Simulation summary

Sc₂CoIn (space group P4/mmm), (100)-plane biaxial strain: -1% / PBEsol / density of states within about 0.2 eV of the Fermi level: 0.518 states/eV per atom / mean Fermi velocity: 4.183 10⁵ m/s / spin polarisation near the Fermi level: 4.59 % / largest spin moment on one atom: 0.783 μB
Zr2Pt2GaSb (space group I-42d) / PET-OMat-S (machine-learned potential) / lowest optical phonon at the zone centre (negative if imaginary): 97.52 cm⁻¹ / mean lattice thermal conductivity at 300 K: 11.41 W/(m K) / lattice thermal conductivity across the c axis at 300 K: 11.79 W/(m K) / lattice thermal conductivity along the c axis at 300 K: 10.64 W/(m K) / mean lattice thermal conductivity at 300 K with a single isotope of each element: 11.65 W/(m K)
HfZrTaCu (space group I4/mmm) / HISS / volume: 19.0 Å³/atom
Mg₂ZnO₃ (space group Immm), ε_[001] = +0.8%, uniaxial / r2SCAN / energy relative to the unstrained cell: 0.523 meV/atom / uniaxial stress, positive in tension: 2.285 GPa
HgSb2Se2Cl2 (space group C2/m) / evGW@r²SCAN / theoretical smallest direct gap: 1.978 eV
c-BN, (111)-plane biaxial strain: +1% / PET-OMAD-S (machine-learned potential) / mean lattice thermal conductivity at 300 K: 745.4 W/(m K) / lattice thermal conductivity across the c axis at 300 K: 741.3 W/(m K) / lattice thermal conductivity along the c axis at 300 K: 753.5 W/(m K) / mean lattice thermal conductivity at 300 K with a single isotope of each element: 1427 W/(m K); vs observed: unstrained BN (cubic, F-43m): thermal conductivity 760 W/(m K) (300 K); unstrained BN (zinc blende, F-43m): thermal conductivity 7.4 W/(cm K) (300 K, highest experimentally achieved); unstrained BN (zincblende, F-43m): thermal conductivity 7.4 W/(cm K)
AuPt₃ (space group Pmmm), constrained to the RhPt₃ lattice / r²SCAN+rVV10 / density of states within about 0.2 eV of the Fermi level: 1.193 states/eV per atom / mean Fermi velocity: 3.662 10⁵ m/s
TiSTe (space group C2/m) / r2SCAN (remark: doubtful: it includes the strain energy of another functional's geometry) / energy of formation: -1.17 eV/atom
YPd (space group Cmcm), +2.4% uniaxial strain along [010], other dimensions held / MEAM (force field) (remark: without LO-TO splitting) / top optical phonon: 193 cm-1
Nb₅Fe (space group Cmmm) / HSE06 / lowest optical phonon at the zone centre (negative if imaginary): 155.2 cm⁻¹
Zr₈TaW (space group P1̄) / PBEsol / density of states within about 0.4 eV of the Fermi level: 1.384 states/eV per atom / shear modulus (Hill average): 33.83 GPa / Young's modulus (Hill average): 91.58 GPa / highest zone-centre vibration of the computed cell: 187.0 cm⁻¹ / Poisson's ratio (Hill average): 0.353 / longitudinal speed of sound in a polycrystal: 4.144 km/s
Hg5Se4Te (space group R3m) / PBEsol / bulk modulus: 49 GPa
Ta₂V₂W₃ (space group R3̄m) / HSE06 / energy of formation: -0.05 eV/atom
Ti₂CoH₂ (space group I4/mmm) / WC / density of states within about 0.2 eV of the Fermi level: 0.639 states/eV per atom / spin polarisation near the Fermi level: 38.73 % / largest spin moment on one atom: 0.882 μB
ZnMoO4 (space group I41/a) / LDA (remark: doubtful: it relaxed to a cell whose proportions differ from the given one's by over 8%; without LO-TO splitting) / top optical phonon: 845 cm-1; vs observed: ZnMoO4 (P2/c): highest zone-centre phonon 878 cm⁻¹ (powder, FT-Raman)
InAl₂PAs₂ (space group I4̄m2), ε_[110] = -3%, uniaxial / PBEsol / lowest optical phonon at the zone centre (negative if imaginary): 59.99 cm⁻¹ / mean lattice thermal conductivity at 300 K: 15.96 W/(m K) / lattice thermal conductivity across the c axis at 300 K: 18.67 W/(m K) / mean lattice thermal conductivity at 300 K with a single isotope of each element: 15.98 W/(m K)
ordered Rb₀.₈Na₀.₂H (space group R3̄m) / r2SCAN (remark: doubtful) / mean electron mass: 0.50 m_e
TiNi₂ (space group Cmcm), ε_[010] = -1%, uniaxial / HSE06 (remark: doubtful) / volume: 12.1 Å³/atom
SrRuNiSi₂ (space group I4̄m2) / MS2 / density of states within about 0.2 eV of the Fermi level: 0.327 states/eV per atom
ScNi₂Al (space group P6₃/mmc) / MS-B86bl / density of states within about 0.2 eV of the Fermi level: 0.771 states/eV per atom
ordered Ni₃Te₁.₅Se₀.₅ (space group R3) / PBEsol / energy of formation: -0.21 eV/atom
Pb₅SnS₅Se (space group P3m1), (0001)-plane biaxial strain: +2.4% / AM05 / volume: 26.5 Å³/atom
ordered ZnSe₀.₇₅Te₀.₂₅ (space group I4̄2m) / r2SCAN / volume: 24.1 Å³/atom
WTa2S5Te (space group Cm) / HSE06+D3(BJ) (remark: doubtful) / theoretical band gap: 0.20 eV